First-principles data

rev-vdW-DF2 gives PbSnO2 (P21/m) a lattice constant a of 6.192 Å, a lattice constant b of 4.077 Å, a lattice constant c of 6.319 Å, a density of 7.740 g/cm³, a mean distance to the nearest neighbour of 2.211 Å and a β of the conventional cell of 105.7 °.
Buckingham (force field) predicts that the (010) surface of TiO2-II (Pbcn) (11.0 Å film) has a surface energy of 1.8 J/m². Measurements on TiO2 (rutile, P42/mnm) find a mean surface energy of 2.2 J/m² (calorimetry).
PBEsol gives the (110) surface of ScTaFe2 (Fm-3m) (4.3 Å film) (remark: doubtful) a density of states within about 0.2 eV of the Fermi level of 1.460 states/eV per atom.
PBEsol+D3(BJ) gives the (010) Al2CO surface (Ima2) (7.8 Å film) (remark: doubtful: it includes the strain energy of another functional's geometry) a surface energy of 1.9 J/m².
PBE+D3(BJ) gives LiBiBr4 (C2/m) a volume of 30 Å³ per atom.
r²SCAN+rVV10 gives an ultrathin sheet of C (R-3m) (5 layers) a work function of 4.4 eV. In the lab, C (graphene, P63/mmc) shows a work function of 4.39 eV (monolayer, threshold X-PEEM).
RPBE predicts that the (110) AlSb surface (F-43m) (4.4 Å film) has an ionization potential of 5.2 eV. As measured, it has an ionisation energy of 5.22 eV ((110) face).
PBE+D3(BJ) gives a neutral S vacancy (next to 3 Ta) in FeTaS4 (P-6m2) (24-atom cell) a density of states within about 0.4 eV of the Fermi level of 0.520 states/eV per atom, a spin polarisation near the Fermi level of -12.20 %, a net spin moment of the cell of 5.435 μB and a largest spin moment on one atom of 1.447 μB.
PBEsol predicts that TiAl (P-6m2) has an energy of formation of -0.3 eV per atom. Measurements on TiAl (δ) find a formation enthalpy of -73.9 kJ/mol.
PBEsol predicts that the (010) surface of WMn (Cmm2) (4.2 Å film) has a calculated band gap of 0.0 eV.
LDA gives Ge_Ga in YGaAlN3 (Cm) (1 in 6) a lattice constant a of 5.741 Å, a lattice constant b of 10.17 Å, a lattice constant c of 5.098 Å, a mean distance from the doped site to its 4 nearest neighbours of 1.858 Å and a change in volume per atom of -0.376 %.
LDA gives the (110) chalcopyrite CuGaSe2 surface (5.9 Å film) a calculated smallest direct gap of 0.873 eV. In the lab, bulk CuGaSe2 (chalcopyrite, I-42d) shows a band gap of 1.68 eV (300 K).
PBEsol gives TiGe2O6 (C2) a volume of 15 Å³ per atom.
PBE gives Ga_Al in AlCu (R-3m) (1 in 16) (remark: doubtful: it includes the strain energy of another functional's geometry) a substitution energy of 0.2 eV.
RPBE+D3 predicts that C substituting for N in willemite-II Si3N4 (I-43d) (1 in 16) has a net spin moment of the cell of 1 μB and a largest spin moment on one atom of 0.224 μB.
PBEsol predicts that A15 Nb3Al (Pm-3n) has a density of states within about 0.4 eV of the Fermi level of 1.318 states/eV per atom.